Simulation summary

gamma-titanium aluminide, (100) biaxial strain, ε = -2.4% by MEAM (force field) (remark: without LO-TO splitting) => top optical phonon 405 cm⁻¹
As$_2$Na$_2$Ni in Cmcm by PET-OMat-S (machine-learned potential) (remark: without LO-TO splitting) => top optical phonon 332 cm⁻¹
Ti4PdPt3Si4 in P-43m by PBEsol (remark: without LO-TO splitting) => top optical phonon 366 cm⁻¹
BeP$_2$Sc$_2$Se in P$\bar{6}$m2 by PET-OMat-S (machine-learned potential) (remark: without LO-TO splitting) => top optical phonon 906 cm⁻¹
Li2LaCd in Fm-3m by MACE-MPA-0 (machine-learned potential) (remark: without LO-TO splitting) => top optical phonon 242 cm⁻¹
In$_2$SSe in P$\bar{6}$m2 by SevenNet-l3i5+D3(BJ) (machine-learned potential) (remark: without LO-TO splitting) => top optical phonon 274 cm⁻¹
Ge$_5$Si in I$\bar{4}$m2, external pressure of 4.5 GPa by Tersoff (force field) (remark: without LO-TO splitting) => top optical phonon 461 cm⁻¹
perovskite KNiF3 in Pm-3m, +0.8% biaxial strain in the (001) plane by CHGNet 0.3.0+D3(BJ) (machine-learned potential) (remark: without LO-TO splitting) => top optical phonon 298 cm⁻¹ [measured: unstrained KNiF3 (cubic perovskite, Pm-3m): highest zone-centre phonon = 446 cm⁻¹ (infrared-active stretching mode, infrared spectroscopy)]
PbBr2 in Cmce, +2% biaxial strain in the (001) plane by rev-vdW-DF2 (remark: without LO-TO splitting) => top optical phonon 137 cm⁻¹
cubic SrTiO3 in Pm-3m by PBE (remark: without LO-TO splitting) => top optical phonon 513 cm⁻¹ [measured: highest zone-centre phonon = 546 cm⁻¹ (cubic perovskite, earlier experimental reports)]
Mn$_6$N$_2$NiPt in P4/mmm by PET-OMat-S (machine-learned potential) (remark: without LO-TO splitting) => top optical phonon 613 cm⁻¹
CdSnO2 in P4mm by CHGNet 0.3.0+D3(BJ) (machine-learned potential) (remark: without LO-TO splitting) => top optical phonon 343 cm⁻¹